compound; space group; case; method; remark; result; expt.
Nb2O5; P-1; Co_Nb center, 1/8 substitution; HISS; doubtful; computed largest spacing between adjacent energy levels near the Fermi level 1.938 eV; undoped Nb2O5 (amorphous): band gap 3.4 eV
wolframite-type NbScO4; -; Re_Nb center, 1/4 substitution; HISS; doubtful; computed largest spacing between adjacent energy levels near the Fermi level 2.629 eV; undoped NbScO4 (monoclinic wolframite-type, P2/c): band gap 4.8 eV (powder, UV-vis diffuse reflectance)
FeSb4; C2221; Fe_i⁰ center, 30-atom host supercell; hybrid DFT (HSE06); -; "computed largest spacing between adjacent energy levels near the Fermi level 0.590 eV; computed energy separation between the highest filled and lowest empty states 0.590 eV"; -
chalcopyrite AgGaSe2; I-42d; Co substituting for Ag, 1 in 8; hybrid DFT (HSE06); doubtful: the moment doesn't fit the electron count, so bands are partly filled on this k-mesh; "computed largest spacing between adjacent energy levels near the Fermi level 1.087 eV; computed energy separation between the highest filled and lowest empty states 0.000 eV; net spin magnetization integrated over the cell 2.25 μ_B; maximum site-projected spin moment 2.108 μ_B"; undoped AgGaSe2 (I-42d): band gap 1.83 eV
ZnTe; -; Ge_Te center, 1/16 substitution; hybrid DFT (HSE06); -; "computed largest spacing between adjacent energy levels near the Fermi level 1.798 eV; computed energy separation between the highest filled and lowest empty states 0.000 eV"; undoped ZnTe (F-43m): band gap 2.3 eV (bulk)
TiSn2S6; -; sheet; N12-SX; -; "computed largest spacing between adjacent energy levels near the Fermi level 1.446 eV; computed energy separation between the highest filled and lowest empty states 1.446 eV"; -
BiCsSTe; R3m; -; DFT (r2SCAN); -; "computed largest spacing between adjacent energy levels near the Fermi level 1.593 eV; computed energy separation between the highest filled and lowest empty states 1.593 eV"; -
Cs6AlSb3; P21/m; Ge substituting for Sb (8-fold site), 1 in 12; hybrid DFT (HSE06); -; "computed largest spacing between adjacent energy levels near the Fermi level 1.050 eV; computed energy separation between the highest filled and lowest empty states 1.050 eV; net spin magnetization integrated over the cell 1 μ_B; maximum site-projected spin moment 0.270 μ_B"; -